tetragonal CrGdO$_{4}$ in I4$_{1}$/amd by DFT-r2SCAN -> volume per atom 13.6 Å³/atom [expt.: volume 13.66 Å³/atom (diffraction)]
monoclinic MgPH in C2 by DFT-r2SCAN -> volume per atom 17.3 Å³/atom
tetragonal Zn$_{4}$Li$_{3}$AsS$_{8}$ in P$\bar{4}$ by DFT-r2SCAN -> volume per atom 19.9 Å³/atom
Re7CN2 in P-6m2 by DFT-r2SCAN -> volume per atom 11.8 Å³/atom
orthorhombic Sc$_{7}$HfV$_{7}$O$_{32}$C in Fmm2 by DFT-HSE06 -> volume per atom 11.4 Å³/atom
orthorhombic CdNaCsTe$_{2}$ in Cccm by r2SCAN+rVV10 -> volume per atom 36.6 Å³/atom
Sc3Ti3N5 in C2/m by DFT-PBEsol -> volume per atom 11.1 Å³/atom
tetragonal ZnIr$_{2}$KGe$_{2}$ in P4/nmm by r2SCAN+rVV10 -> volume per atom 22.0 Å³/atom
HfMo6S14Cl12 in P-3m1 by r2SCAN+D4 -> volume per atom 24.1 Å³/atom
hexagonal Be$_{3}$BaB in P6$_{3}$/mmc by DFT-r2SCAN -> volume per atom 16.3 Å³/atom
high-temperature clinoenstatite (MgSiO3) in C2/c by DFT-r2SCAN -> volume per atom 10.8 Å³/atom [expt.: MgSiO3 (Pbca): volume 10.41 Å³/atom (diffraction)]
triclinic NiTb₆Br₁₀ in P1̄ by r2SCAN+rVV10 -> volume per atom 30.5 Å³/atom
orthorhombic PtIrBa$_{2}$Si$_{2}$ in Cmc2$_{1}$ by DFT-r2SCAN -> volume per atom 26.6 Å³/atom
monoclinic PtNiCuTe$_{3}$ in C2/m by r2SCAN+rVV10 -> volume per atom 22.6 Å³/atom
cubic SnPt$_{6}$Zr in Fm$\bar{3}$m by DFT-r2SCAN -> volume per atom 16.3 Å³/atom
Ba3In2As4 in C2/c by r2SCAN+rVV10 -> volume per atom 32.0 Å³/atom
monoclinic NbBi$_{3}$O$_{5}$Cl$_{4}$ in P2$_{1}$/m by r2SCAN+rVV10 -> volume per atom 18.8 Å³/atom
hexagonal V$_{3}$CuCa$_{2}$Ba$_{3}$O$_{13}$ in P6$_{3}$/m by DFT-r2SCAN -> volume per atom 15.7 Å³/atom
orthorhombic Ni$_{3}$As$_{5}$ in Cmc2$_{1}$ by DFT-r2SCAN -> volume per atom 15.8 Å³/atom
Fe3Ni18Al2B6 in R-3m by DFT-r2SCAN -> volume per atom 9.8 Å³/atom
cubic SnSrO$_{3}$ by r2SCANh -> volume per atom 13.3 Å³/atom [expt.: SnSrO3 (Pnma): volume 13.13 Å³/atom (diffraction)]
tetragonal TaKTeO$_{6}$ in P4$_{1}$ by DFT-HSE06 -> volume per atom 15.0 Å³/atom
cubic Ni$_{6}$Ho$_{3}$Si$_{2}$ in Im$\bar{3}$m by DFT-r2SCAN -> volume per atom 14.8 Å³/atom
orthorhombic Ti$_{2}$O$_{3}$F$_{2}$ in Cmmm by r2SCAN+U+rVV10 -> volume per atom 12.7 Å³/atom